Computed values

monoclinic In2Sc3GaN6 [Pm] by r2SCAN meta-GGA => B0 195 GPa
monoclinic LuS2 [C2/m] by MACE-MPA-0 (machine-learned potential) => formation energy per atom -1.68 eV/atom
monoclinic C6H4S4 [P21/c] by r²SCAN+D3(BJ) => hole eff. mass (directional harmonic avg.) 2.063 mₑ
cubic Mn3Pt [Pm-3m], 120° spin structure by DFT-LDA (remark: doubtful: it includes the strain energy of another functional's geometry) => energy relative to the ferromagnetically initialized state -105.1 meV per Mn atom
MgPt5Sn [P4/mmm] by rVV10 => B0 155 GPa
C3H9ClSi [P21/m] by rVV10 => volume per atom 10.6 Å³/atom [observed: volume 11.72 Å³/atom (157 K, diffraction)]
hexagonal ScInO3 [P63/mmc] by DFT-LDA => volume per atom 12.5 Å³/atom
rhombohedral Co2RuSi2 [R3m], keeping the Co2NiSi2 lattice by HSE06 hybrid DFT => calculated band gap 0.00 eV
orthorhombic Zn3Hg2S4Te [Imm2] by DFT (PBEsol) => formation energy per atom -0.47 eV/atom
monoclinic ScSb3S3Te3 [Pm] by GW (G₀W₀@r²SCAN) => calculated band gap 0.72 eV
MgGeAs2 [I-42d] by DFT-LDA => hole eff. mass (directional harmonic avg.) 0.121 mₑ
rhombohedral V3Cr3Ge2 [R32] by r²SCAN-L (remark: doubtful: it includes the strain energy of another functional's geometry) => formation energy per atom -0.23 eV/atom